PBE predicts that Fe₂RhCo (space group P4/mmm) (shear strain of +1.12% between the [100] and [001] directions) has a density of states within about 0.2 eV of the Fermi level of 0.803 states/eV per atom, a mean Fermi velocity of 2.955 10⁵ m/s, a spin polarisation near the Fermi level of -65.76 % and a largest spin moment on one atom of 2.952 μB.
PBEsol gives TlGaP2 (space group R3m) a lowest optical phonon at the zone centre (negative if imaginary) of 50.18 cm⁻¹.
PBE+D3 predicts that In3Al3PAs5 (space group P3m1) (remark: doubtful: it includes the strain energy of another functional's geometry) has a formation energy of -0.34 eV/atom.
PBEsol predicts that Co₂AgCu (space group P6̄m2) (remark: without LO-TO splitting) has a highest zone-center phonon of 265 cm-1.
MACE-MPA-0 (machine-learned potential) gives sodium aurate (space group C2/m) a lowest optical phonon at the zone centre (negative if imaginary) of 86.23 cm⁻¹.
WC predicts that ZrRe₂Mo (space group P2/m) (P = 10 GPa) has a density of states within about 0.2 eV of the Fermi level of 0.637 states/eV per atom and a mean Fermi velocity of 5.720 10⁵ m/s.
PBEsol gives HfSiSe (space group P4/nmm) (+2% biaxial strain in the (001) plane, other dimensions held) a mean distance to the nearest neighbour of 2.712 Å, a shortest distance from Se to its first shell of neighbours of 2.774 Å and a longest distance from Se to its first shell of neighbours of 3.256 Å.
MACE-MPA-0 (machine-learned potential) predicts that AuCu3-type ScIn3 (space group Pm-3m) has a volume of 23.3 Å³/atom. When it is measured, the volume is 22.18 Å³/atom (diffraction).
GLLB-SC predicts that YGa2N3 (space group Cm) (at 2.5 GPa) has a calculated band gap of 2.52 eV.
PBEsol gives layered LCO (space group R3̄m) a lattice constant a of 2.815 Å, a lattice constant c of 13.80 Å, a density of 5.149 g/cm³, a mean distance to the nearest neighbour of 1.951 Å, a shortest distance from O to its first shell of neighbours of 1.908 Å and a longest distance from O to its first shell of neighbours of 2.082 Å. When it is measured, a = 2.816, c = 14.08 Å (HT-LCO, layered) and the density is 5.1 g/cm³ (layered, theoretical density).
PET-OMat-S (machine-learned potential) gives SrSbFeMnO6 (space group R3) a volume of 12.2 Å³/atom.
HSE06 gives SnSi4Ge11 (space group Pm) (+1% biaxial strain in the (010) plane) a calculated band gap of 0.59 eV.
PBE gives Hf₂Ni₂GeSi₃ (space group Pm) ([100] axis strained uniaxially by -2%) a longest distance from Si to its first shell of neighbours of 2.371 Å and a mean transverse strain of 0.699 %.
LDA gives cubic antiperovskite Ca₃GeO (space group Pm3̄m) a volume of 19.7 Å³/atom. Measurements on Ca3GeO (Pm-3m) find a volume of 21.14 Å³/atom (diffraction).
PET-OMat-S (machine-learned potential) gives In3GaAs2Sb2 (space group Cm) (-1.2% biaxial strain in the (010) plane) a volume of 30.9 Å³/atom.
LDA predicts that TaPtS₂Se₂ (space group P3̄m1) has a density of states within about 0.2 eV of the Fermi level of 0.351 states/eV per atom.
GW (G0W0 from PBE) gives lanthanum yttrium sulfide (space group P3m1) a calculated band gap of 3.27 eV. In the lab, LaYS3 (P21/m) shows a band gap of 2.0 eV (at an unstated temperature).
PBEsol gives SnGe2Si3N8 (space group Pm) (+1.2% biaxial strain in the (001) plane) a calculated smallest direct gap of 2.476 eV.
r2SCAN gives BeSnCTe (space group I2₁2₁2₁) a lattice constant a of 5.161 Å, a lattice constant b of 5.219 Å, a lattice constant c of 11.54 Å, a density of 5.713 g/cm³ and a mean distance to the nearest neighbour of 2.160 Å.
MACE-MPA-0 (machine-learned potential) predicts that InSb2AlN4 (space group P3m1) has a volume of 16.5 Å³/atom.
SevenNet-0 (machine-learned potential) predicts that titania (space group Pnma) has an energy relative to the C2/m structure of 19.85 meV/atom.
PBEsol gives a sheet of TiS2 a work function of 5.74 eV.
LDA gives MnFePd (space group P3m1) a formation energy of 0.08 eV/atom.
MACE-MPA-0+D3(BJ) (machine-learned potential) predicts that BaSnTi₂O₆ (space group I4mm) (remark: doubtful: it relaxed to a cell whose proportions differ from the given one's by over 8%) has an elastic constant C44 of 43.37 GPa, a Poisson's ratio (Hill average) of 0.244, a longitudinal speed of sound in a polycrystal of 4.240 km/s, a transverse speed of sound in a polycrystal of 2.467 km/s and an elastic Debye temperature of 337.9 K.
PBE predicts that CaSnF₆ (space group R3̄) has a density of 3.059 g/cm³, a mean distance to the nearest neighbour of 2.035 Å, a lattice constant a of 5.884 Å, a lattice constant c of 14.82 Å and a mean distance from the Ca site to its 6 nearest neighbours of 2.274 Å.
revPBE predicts that beryllium sulphate (space group I4̄) (P = 2 GPa) has a calculated band gap of 7.28 eV.
PBEsol gives a two-dimensional (2D) nanosheet of MoReS₄ (in-plane strain: +1.6%, biaxial) a density of states within about 0.2 eV of the Fermi level of 0.585 states/eV per atom, an energy relative to the unstrained cell of 5.441 meV/atom and a mean in-plane stress, positive in tension of 1.712 N/m.
PBEsol gives LaCu₂ (space group P6/mmm) (-1% equibiaxial strain in (112̄0)) a density of states within about 0.2 eV of the Fermi level of 0.610 states/eV per atom, a mean Fermi velocity of 5.363 10⁵ m/s, an energy relative to the unstrained cell of 1.178 meV/atom and a mean in-plane stress, positive in tension of -0.932 GPa.
PBE predicts that InAlP₂ (space group P3m1) has an elastic constant C33 of 146.3 GPa, an elastic constant C44 of 30.64 GPa, a Poisson's ratio (Hill average) of 0.274, a Vickers hardness (empirical estimate) of 5.605 GPa, a longitudinal speed of sound in a polycrystal of 5.755 km/s and a transverse speed of sound in a polycrystal of 3.211 km/s.
PBE gives ZrPtSi₂ (space group Pmc2₁) ([010] axis strained uniaxially by +1%) a density of states within about 0.2 eV of the Fermi level of 0.490 states/eV per atom.
SevenNet-l3i5 (machine-learned potential) predicts that Ge₇Sn (space group P3m1) has a lowest optical phonon at the zone centre (negative if imaginary) of 38.72 cm⁻¹.
PW91 gives Ba₂LaTaO₆ (space group C2/m) a volume of 16.5 Å³/atom.